First-principles data

## TiMo2NbO8 (Cmm2)
WC results
calculated band gap: 0.00 eV

## LaSb2Y (P4/mmm)
DFT-HSE06 results
calculated band gap: 0.00 eV

## marcasite-type As2Os, +1% biaxial strain in the (010) plane
DFT (LDA) results
calculated band gap: 0.49 eV
expt.: As2Os (Pnnm): optical gap = 0.9 eV (at 300 K, by optical reflection, on a polycrystal)

## Hf3N6Nb2W (Cmmm), at 5 GPa
DFT-PBE results
calculated band gap: 0.00 eV

## Ag3AuIn2 (P-6m2), at 8 GPa
DFT-PBEsol results
calculated band gap: 0.00 eV

## α-trilithium nitride, +1% uniaxial strain along [0001], other dimensions held
DFT (LDA) results
calculated band gap: 1.12 eV
expt.: unstrained Li3N (P6/mmm): band gap = 2.2 eV (300 K)

## TiSn2S6 (P-3m1)
DFT-r2SCAN results
calculated band gap: 0.64 eV

## ordered Na0.5Li0.5TaO3 (R3), -3% uniaxial strain along [11-20]
HSE06@PBE results
calculated band gap: 5.17 eV

## wurtzite AlP (P63mc)
GW (G0W0 from PBE) results
calculated band gap: 2.80 eV
expt.: AlP (F-43m): band gap = 2.49 eV (300 K, indirect)

## w-boron nitride, -3% biaxial strain in the (0001) plane
GW (G0W0 from PBE) results
calculated band gap: 6.41 eV
expt.: unstrained BN (hexagonal, P63/mmc): band gap = 5.97 eV (bulk)

## AlGa5N6 (P3m1), on the lattice of In5AlN6
HSE06@PBE results
calculated band gap: 1.34 eV

## Ca2HgH6 (I4/mmm)
DFT-HSE06 results
calculated band gap: 0.00 eV

## SnGe7Si4 (Cm), -2.25% biaxial strain in the (010) plane
DFT-PBE results
calculated band gap: 0.00 eV

## IrY (Pm-3m), on the lattice of LuIr
DFT-HSE06 results
calculated band gap: 0.00 eV

## low cristobalite (silicon(IV) oxide), at 4 GPa
r2SCAN+D4 results
calculated band gap: 6.72 eV
expt.: SiO2 (amorphous, fused silica) at ambient pressure: band gap = 9.0 eV (298 K)

## InGa2P3 (Imm2), +2% biaxial strain in the (001) plane
HSE06@PBE results
calculated band gap: 1.88 eV

## K3Nb2O9Ta (P4/mmm), +3.38% shear strain between [001] and [110]
HSE06@PBE results
remark: doubtful: the step to a band edge, which was taken from another method's bands, may not hold here
calculated band gap: 3.41 eV

## BaSrHf2O6 (P4/mmm), -2% uniaxial strain along [010]
DFT-r2SCAN results
calculated band gap: 4.14 eV

## potassium hexabromoselenate(IV) (Fm-3m), +2% uniaxial strain along [111]
DFT-r2SCAN results
calculated band gap: 1.89 eV

## AsIMg2 (R3m), -3% biaxial strain in the (0001) plane
DFT (LDA) results
calculated band gap: 0.78 eV

## ordered SnS0.75SeTe0.25 (P3m1)
HSE03 results
calculated band gap: 0.00 eV

## niobium(IV) selenide, nanosheet, +2.4% uniaxial strain in its plane, at right angles to a shortest lattice vector, other dimensions held
GFN1-xTB (tight binding) results
calculated band gap: 0.00 eV

## AlBiO3 (R3m), -3% biaxial strain in the (0001) plane
HSE06@PBE results
calculated band gap: 3.95 eV

## ordered Mg0.5Cd0.25Zn0.25O (C2/m), +2% biaxial strain in the (100) plane
HSE06+D3(BJ)-ATM results
calculated band gap: 2.21 eV

## GeSiO4 (P21), +0.5% uniaxial strain along [100]
HSEsol results
calculated band gap: 6.42 eV

## wurtzite cadmium monosulfide (P63mc)
GW (G0W0 from PBE) results
calculated band gap: 2.11 eV
expt.: band gap = 2.53 eV (wurtzite, 300 K)

## anti-K2NiF4-type Ca4OP2, +2.25% biaxial strain in the (110) plane, other dimensions held
HSE06@PBE results
calculated band gap: 2.25 eV

## Li2MnO8Ta3 (R3m), +2% uniaxial strain along [0001]
DFT-PBEsol results
calculated band gap: 0.00 eV

## AlAs2In2Sb (P3m1), -0.8% biaxial strain in the (0001) plane
PBE0 results
calculated band gap: 0.00 eV

## hexagonal GeSb4Te7 (P-3m1), +3% biaxial strain in the (0001) plane, other dimensions held
rev-vdW-DF2 results
remark: doubtful: the gap is so narrow that the bands may be crossed or inverted
calculated band gap: 0.13 eV
expt.: GeSb4Te7 (amorphous): optical gap = 0.5 eV (film, optical transmission)

## ordered In0.5Ga0.5Bi (P-4m2)
HSEsol results
calculated band gap: 0.00 eV

## Si5Sn (P-6m2), on the lattice of GeSi5
AM05 results
calculated band gap: 0.00 eV